Computed values

Within r2SCAN+rVV10, I2MgN2Zn3 (Pbca) is found to have an average volume per atom of 20 Å3/atom.

Within r²SCAN, ScReC2 (P63/mmc) is found to have a bulk modulus of 289 GPa.

a (110)-oriented AgHf3 surface (Pm-3m) was studied in r²SCAN, where its surface energy equals 1.9 J m-2.

Within r²SCAN, Cu2Te (P63/mmc) is found to have an average volume per atom of 18 Å3/atom.

AlTe (P-3m1) was studied in r2SCAN+rVV10, where its D_calc equals 4.07 g/cm^3, its signed distance to the hull of all other phases (positive above) equals 7 meV per atom and its E_coh per atom equals 3.55 eV per atom.

Within r2SCAN+rVV10, HfKO6SrW (F-43m) is found to have an ω_p,a of 3.57 eV, a plasma frequency along the b axis of 3.57 eV, a c-axis plasma energy ħω_p of 3.57 eV and a ħω_p (largest principal component) of 3.57 eV.

Within HSE, Ga7Te10 (R32) is found to have a theoretical smallest direct band-gap energy E_g,dir of 1.62 eV.

BiCsSn (Pnma) was studied in an optimally tuned hybrid with spin-orbit coupling, where its theoretical energy gap equals 1.8 eV.

CMg6ScTi2 (P-3m1) was studied in r²SCAN, where its formation energy per atom equals -0.2 eV per atom.

Within r²SCAN, a (010)-oriented IrLiO6Tl2 surface (P21/c) is found to have a workfunction of 6.1 eV.

LiAlSi5 (Cmc21) was studied in r²SCAN, where its magnetization M equals 0.0 μ_B/atom.

Within r2SCANh, InLiMg6O8 (Fm-3m) is found to have a D_calc of 4.28 g/cm^3 and a signed distance to the hull of all other phases (positive above) of 31 meV per atom.

N3Sc4 (Cmmm) was studied in r²SCAN, where its magnetization M equals 0.0 μ_B/atom.

Within r²SCAN, Ba7Cd2Hf4O21Zn4 (Cm) is found to have a bulk modulus of 89 GPa.

N2W (P-6m2) (temperature: 300) was studied in r²SCAN, where its lattice thermal conductivity along the c axis at room temperature (BTE, r2SCAN) equals 308.78 W/(m·K).

Within r²SCAN, Sc2TcCu (Fm-3m) is found to have a formation energy per atom of -0.2 eV per atom.

The (310) surface of Al3AsS3 (Cm) was studied in r²SCAN, where its surface energy equals 0.7 J m-2.

Be2SSe (P-4m2) was studied in HSE, where its theoretical smallest direct band-gap energy E_g,dir equals 3.61 eV, its theoretical band gap with SOC equals 3.26 eV, its D_calc equals 3.43 g/cm^3 and its signed distance to the hull of all other phases (positive above) equals 16 meV per atom.

Ir6LiNb (Fm-3m) was studied in r²SCAN, where its absorption length at 30.4 nm (TDDFT) equals 10.7 nm, its absorption length at 58.4 nm (TDDFT) equals 4.3 nm, its 30.4 nm reflectivity calculated with time-dependent DFT equals 2.81 % and its 58.4 nm reflectivity calculated with time-dependent DFT equals 29.6 %.

Within r²SCAN, AlGa2O4 (Imma) is found to have a reflectivity difference ΔR between polarisations at λ = 633 nm of 15 points, a ⟨ε_2^inter⟩ (λ = 800–2500 nm) of 1.2, a volume-normalized absorption cross-section of a small spherical particle in water, averaged over λ = 700–1350 nm of 14.9 μm² per μm³ and a volume-normalized absorption cross-section of a small spherical particle in water, averaged over λ = 400–700 nm of 6.6 μm² per μm³.

Within r²SCAN, As2SeSiZn2 (I-4m2) (temperature: 300) is found to have a lattice thermal conductivity along the most conductive direction at room temperature (BTE, r2SCAN) of 19.61 W/(m·K), an isotropic average of the lattice thermal conductivity tensor at room temperature without isotopic disorder (phonon Boltzmann equation, r2SCAN meta-GGA) of 17.88 W/(m·K), a 4-phonon to total scattering rate ratio for heat-carrying modes (phonon BTE, r2SCAN, 300 K) of 11.7 %, a phonon mean-free-path at a normalised accumulated thermal conductivity of 0.5 at room temperature (Peierls–Boltzmann equation, r²SCAN) of 149.9 nm, a r2SCAN phonon thermal conductivity in the a direction at room temperature from Boltzmann transport theory of 19.61 W/(m·K) and a κ_L along b at room temperature (r2SCAN, phonon BTE) of 19.61 W/(m·K).

Gd5O12Sc3 (P1) was studied in r²SCAN (remark: the magnetic order is undecided), where its largest atomic magnetic moment equals 6.84 Bohr magnetons, its magnetization equals 0.29 T and its energy advantage of parallel spin alignment over the best alternative arrangement equals -3 meV per magnetic atom.

Within r2SCAN+rVV10, Al5Sb3SiTe4Zn3 (Pm) is found to have a bulk modulus of 55 GPa.

Within r2SCAN+rVV10, Ga2HgTe4 (P212121) is found to have a magnetization M of 0.0 μ_B/atom.

Within r2SCAN with the gap of G0W0 from r2SCAN, with independent particles, BaCa2NP (P63/mmc) (gap: G0W0, wavelength: 248, period: 100, width: 30, height: 150) is found to have a film n at 248 nm of 2.64 and an optical constant k of the film at 248 nm of 2.06.

Within r²SCAN, a (11-20)-oriented Bi6O12U surface (R-3) is found to have a surface energy of 0.3 J m-2.

ruarsite (AsRuS) was studied in HSE, where its formation energy per atom equals -0.7 eV per atom.

Within r²SCAN, BeGeP2 (Pna21) is found to have a bulk modulus of 91 GPa.

Ca2P3Pt7Sc (I-4m2) was studied in r²SCAN, where its bulk modulus equals 162 GPa.

a (11-20)-oriented O3W surface (P6) was studied in r2SCAN+U, where its surface energy equals 0.6 J m-2.

dolomite-type B2CaO6Sn was studied in r²SCAN, where its average volume per atom equals 11 Å3/atom. In experiments on it, the volume is 10.96 Å³/atom (diffraction).

Within r2SCAN+rVV10, the (40-1) surface of PdV2Se6 (C2/m) is found to have a workfunction of 5.4 eV.